Ga2SeO6 (P42/mnm); HSE06; theoretical E_g 2.35 eV
Mn2Pd3Pb (P4/nmm, tetragonal); r²SCAN; density 9.89 g cm⁻³; formation energy with respect to competing phases 67 meV per atom; crystal binding energy relative to isolated atoms 3.99 eV/atom; density of states at the Fermi level 0.25 per eV per atom
Ti4GeN3 (R-3m, rhombohedral); PBEsol; formation energy -1.60 eV/atom
NaBi2OS2Cl (P4/nmm, tetragonal); HSE06; theoretical E_g 1.35 eV
Ba13B66 (Amm2); r²SCAN+rVV10; formation energy -0.48 eV/atom
ordered PtGa0.5Al0.5 (P21, monoclinic), (001)-oriented surface; r²SCAN+rVV10; surface formation energy 1.66 J/m²
Ta3WCo8BeGa3 (Pm-3m, cubic); r²SCAN; average energy of a set of vacancies 1.68 eV
V3O (C2/m), no spin; r²SCAN; density 6.30 g cm⁻³; crystal binding energy relative to isolated atoms 5.33 eV/atom; density of states at the Fermi level 0.425 per eV per atom
KMgBi (P4/nmm, tetragonal); HSE06; theoretical direct band gap 0.98 eV; theoretical electronic band gap E_g with SOC included 0.37 eV; vs measured: band gap 0.02 eV (single crystal, 5.2 K, scanning tunnelling spectroscopy)
Cu24Al7Sn (Imm2); r²SCAN; average volume per atom 12.3 Å^3/atom
ZnGaSbTe (Pmm2, orthorhombic); r²SCAN+rVV10; average volume per atom 28.3 Å^3/atom
Zr2O3 (P-4m2), (101) surface; r²SCAN; surface formation energy 1.66 J/m²
CdP2 (P41212); r²SCAN+rVV10; average volume per atom 23.1 Å^3/atom; vs measured: volume 23.04 Å³/atom (diffraction)
wadsleyite (Mg2SiO4); r²SCAN; density 3.47 g cm⁻³; formation energy with respect to competing phases 38 meV per atom; crystal binding energy relative to isolated atoms 5.82 eV/atom; vs measured: density 3.47 g/cm³ (β, 298 K)
V4Mn3Fe (Im-3m, cubic); r²SCAN; density 6.63 g cm⁻³; formation energy with respect to competing phases 4 meV per atom; crystal binding energy relative to isolated atoms 4.32 eV/atom; density of states at the Fermi level 0.56 per eV per atom
Ba32Y15AgO48F16 (Cm, monoclinic); r²SCAN; magnetization M 0.00 μB/atom
Ba2YO3 (P4/nmm, tetragonal); r²SCAN+rVV10; formation energy -3.05 eV/atom
LuNpO4 (R-3m); r²SCAN; magnetization M 0.33 μB/atom
La2CdPdO6 (P21/c); r²SCAN; magnetization M 0.00 μB/atom
OsSbP (Pmn21, orthorhombic); r²SCAN; density 10.50 g cm⁻³; formation energy with respect to competing phases 54 meV per atom; crystal binding energy relative to isolated atoms 4.93 eV/atom
(CH4)2(S6) (P-3, trigonal); r²SCAN+rVV10; density 1.60 g cm⁻³; formation energy with respect to competing phases 25 meV per atom; crystal binding energy relative to isolated atoms 3.42 eV/atom
Ba4Zn5As4O3 (I-4m2, tetragonal); r²SCAN+rVV10; magnetization M 0.00 μB/atom
Sn3O4 (P42/mbc, tetragonal); r²SCAN; G 20 GPa; modulus of elasticity 55 GPa
Na2La2Ti2SiO10 (I4/mmm, tetragonal); r²SCAN; average volume per atom 11.8 Å^3/atom
AgCuIn2Se4 (I-4, tetragonal); HSE06; theoretical direct band gap 0.80 eV; theoretical electronic band gap E_g with SOC included 0.72 eV; vs measured: AgCuIn2Se4 (alloy, I-42d): band gap 1.14 eV (film, optical absorption)
Pb3Pt2Sn3O16 (P2, monoclinic); HSEsol; average volume per atom 11.9 Å^3/atom
AlB2 (P6/mmm, hexagonal), compare: mixture; RPBE against the same mixture relaxed again; ΔE_RPBE vs. competing-phase mixture 11 meV per atom
NaAg3Ta4O12 (R3c, rhombohedral), (01-12)-oriented surface; r²SCAN; surface formation energy 1.27 J/m²
BeGa2O4 (R-3, rhombohedral); r²SCAN+rVV10; vertical energy gap from the conduction band edge to the next band up 2.64 eV; minimum splitting between the top two valence bands near the VBM 0.00 eV; lowest hole effective mass in any crystal direction 1.48 m_e; largest principal effective mass of holes 47.79 m_e; absolute VBM offset between spin channels 0.00 eV; splitting between the top two valence bands at the VBM 0.08 eV
Be3(PO4)2 (Fdd2), interstitial Au; the study of a defect (r²SCAN, against HSE06's band edges); defect formation energy E_f (E_F at midgap, most favorable chemical potentials) 5.48 eV; formation energy of interstitial Au at mid-gap, referenced to elemental Au 5.48 eV
Mg2P2Se6 (R-3, rhombohedral); r²SCAN+rVV10; formation energy -0.73 eV/atom
Zn16TlGe8Si8As31 (P1, triclinic); r²SCANh; magnetization M 0.00 μB/atom